{"formula": "LuScPt2In", "sg": "P4/mbm", "case": "no spin", "xc": "DFT (r2SCAN)", "volume per atom [Å³/atom]": 19.9}
{"formula": "Zn2BeNi2Sc", "sg": "P6/mmm", "xc": "DFT (r2SCAN)", "volume per atom [Å³/atom]": 13.1}
{"formula": "Ta4O7Cl5", "sg": "Pmmm", "xc": "DFT (r2SCAN)", "volume per atom [Å³/atom]": 29.9}
{"formula": "ZnYB4", "sg": "Cmmm", "xc": "DFT (PBE)", "volume per atom [Å³/atom]": 10.3}
{"formula": "MoSBr", "sg": "F-43m", "xc": "rev-vdW-DF2", "volume per atom [Å³/atom]": 20.5}
{"formula": "Al4Ga2LuGd", "sg": "P4/mmm", "xc": "DFT (r2SCAN)", "volume per atom [Å³/atom]": 18.5}
{"formula": "ScNa3Br6", "sg": "Fm-3m", "xc": "r2SCAN+rVV10", "volume per atom [Å³/atom]": 31.3, "measured": "ScNa3Br6 (P-31c): volume = 29.78 Å³/atom (diffraction)"}
{"formula": "Os3Sb2As4", "sg": "P-1", "case": "no spin", "xc": "DFT (r2SCAN)", "volume per atom [Å³/atom]": 18.6}
{"formula": "Co2TaB4", "sg": "P4_2/mmc", "xc": "DFT (r2SCAN)", "volume per atom [Å³/atom]": 8.3}
{"formula": "baddeleyite-type niobium oxynitride", "xc": "DFT (r2SCAN)", "volume per atom [Å³/atom]": 10.7, "measured": "volume = 10.65 Å³/atom (diffraction)"}
{"formula": "LiGaSi", "sg": "P-6m2", "xc": "DFT (r2SCAN)", "volume per atom [Å³/atom]": 16.1, "measured": "LiGaSi (F-43m): volume = 18.83 Å³/atom (diffraction)"}
{"formula": "LiMnO2 (lithium manganese(III) oxide)", "sg": "I4_1/a", "xc": "r2SCAN+U", "volume per atom [Å³/atom]": 9.2, "measured": "LiMnO2 (Pmmn): volume = 9.23 Å³/atom (diffraction)"}
{"formula": "AgNi2Mg2Gd4", "sg": "Cmmm", "xc": "DFT (r2SCAN)", "volume per atom [Å³/atom]": 24.4}
{"formula": "Nb5Li11Na4O20", "sg": "P2/c", "xc": "hybrid DFT (HSE06)", "volume per atom [Å³/atom]": 10.0}
{"formula": "CrCl2 (chromium(II) chloride)", "sg": "Pnnm", "xc": "DFT (r2SCAN)", "volume per atom [Å³/atom]": 23.2, "measured": "volume = 22.88 Å³/atom (diffraction)"}
{"formula": "Ni8Sr8O23", "sg": "P1", "xc": "r2SCAN+U", "volume per atom [Å³/atom]": 12.4}
{"formula": "FeLa3O5", "sg": "Pmmm", "xc": "r2SCAN+U", "volume per atom [Å³/atom]": 17.5}
{"formula": "FeCa2SeCl4", "sg": "P-1", "xc": "r2SCAN+U+rVV10", "volume per atom [Å³/atom]": 26.6}
{"formula": "Co3LiO4", "sg": "Cmmm", "xc": "r2SCAN+U", "volume per atom [Å³/atom]": 9.3}
{"formula": "Cd3OsHo4", "sg": "Im-3m", "xc": "DFT (r2SCAN)", "volume per atom [Å³/atom]": 23.2}
{"formula": "TiSr2LiN3", "sg": "P4/nmm", "xc": "DFT (r2SCAN)", "volume per atom [Å³/atom]": 14.6}
{"formula": "BeBaSiO4", "sg": "P6_3", "xc": "DFT (r2SCAN)", "volume per atom [Å³/atom]": 13.0}
{"formula": "CrNaBr3", "sg": "Pnma", "xc": "r2SCAN+rVV10", "volume per atom [Å³/atom]": 25.0}
{"formula": "IrGdB2", "sg": "Pnma", "xc": "DFT (r2SCAN)", "volume per atom [Å³/atom]": 12.7}